Calculated properties

Formula	Symmetry	System	Method	Remark	Refractive index	Birefringence	expt.
1T-ZrS₂	-	-	RPBE	it relaxed far from the starting structure; of the electrons alone, at long wavelengths	2.52	1.26	refractive index 1.74 (at 589 nm, least principal value)
6H-B phase of Ba₃NiSb₂O₉	-	structure relaxed with r2SCAN+rVV10	PBEsol+U	on the structure from r²SCAN+rVV10, of the electrons alone, at long wavelengths	2.18	0.0514	-
montebrasite (LiAl(PO₄)(OH))	-	-	HSE06+D3	of the electrons alone, at long wavelengths	1.62	0.0294	refractive index 1.648 (at 589 nm, greatest principal value)
rutile MnF2	P42/mnm	on the r2SCAN structure	HSE06	on the structure from r²SCAN, of the electrons alone, at long wavelengths	1.51	0.0258	refractive index 1.476 (rutile, single crystal), size of the birefringence 0.029 (at 632 nm)
alpha-TeO₂	P4₁2₁2	r2SCAN-optimized structure	r²SCAN with independent particles and HSE06's gap, at long wavelengths	-	2.21	0.115	refractive index 2.35, size of the birefringence 0.16 (paratellurite, single crystal, at 589 nm)
orthorhombic YFeO₃	-	-	RPBE	of the electrons alone, at long wavelengths	3.14	0.156	size of the birefringence 0.034 (single crystal, n_a - n_b, light along c, wavelengths 1100-1800 nm; later compensator data somewhat smaller, polarization rotation spectrum)
YAlO3	Pnma	-	revPBE+D3	of the electrons alone, at long wavelengths	2.03	0.0356	refractive index 1.96, size of the birefringence 0.017 (single crystal, at 589 nm)
gray Se	-	-	r²SCAN+D3	of the electrons alone, at long wavelengths	3.20	0.766	refractive index 2.737 (trigonal, single crystal, at 1150 nm, in the basal plane, 296 K), size of the birefringence 1.04 (trigonal)
cassiterite (SnO₂)	-	-	B3LYP	of the electrons alone, at long wavelengths	2.00	0.0986	refractive index 2 (rutile, approximate), size of the birefringence 0.1 (cassiterite, single crystal, at 589 nm, natural mineral)
lime (CaO)	-	-	HSE06+D3	of the electrons alone, at long wavelengths	1.83	0.000	refractive index 1.837 (at 600 nm)
cubic Ag₂MoO₄	-	-	HSEsol	of the electrons alone, at long wavelengths	2.09	0.000	-
LiFePO4	Pnma	-	PBE	of the electrons alone, at long wavelengths	1.95	0.122	refractive index 1.7 (triphylite, at 589 nm, greatest principal value), size of the birefringence 0.008 (triphylite)
orthorhombic NbSbO₄	Pna2₁	-	PBE	of the electrons alone, at long wavelengths	2.43	0.0403	refractive index 2.46 (stibiocolumbite, at 589 nm, greatest principal value)
trigonal (NH₄)₆Sb₄(SO₄)₃F₁₂	P3	r2SCAN-D4 optimized structure	r²SCAN	of the electrons alone, at long wavelengths	1.60	0.00916	-
rock-salt LiBr	Fm-3m	-	PBE	of the electrons alone, at long wavelengths	1.85	0.000	refractive index 1.752 (extrapolated to infinite wavelength)
orthorhombic PbHfO₃	Pbam	-	RPBE	of the electrons alone, at long wavelengths	2.42	0.0569	-
orthorhombic SmAlO₃	Pnma	-	RPBE	of the electrons alone, at long wavelengths	2.08	0.0403	-
monoclinic MgGa₂S₄	C2/c	r2SCAN-optimized structure	r²SCAN with independent particles and r²SCAN's gap, at long wavelengths	-	2.36	0.0610	-
sphalerite-type CdTe	-	-	r²SCAN	of the electrons alone, at long wavelengths	2.74	0.000	refractive index 2.75 (at 1400 nm)
LiMgPO4	Pnma	-	BLYP	of the electrons alone, at long wavelengths	1.62	0.0193	-
zinc blende ZnSe	F-43m	-	r²SCAN	of the electrons alone, at long wavelengths	2.53	0.000	refractive index 2.66 (at 588 nm)
monoclinic double perovskite Sr₂YNbO₆	-	-	BLYP	of the electrons alone, at long wavelengths	2.12	0.0116	-
orthorhombic BaSm₂ZnO₅	Pnma	-	r²SCAN0	of the electrons alone, at long wavelengths	1.97	0.0211	-
LiCuVO4	Imma	-	revPBE	it relaxed far from the starting structure; of the electrons alone, at long wavelengths	2.32	0.563	-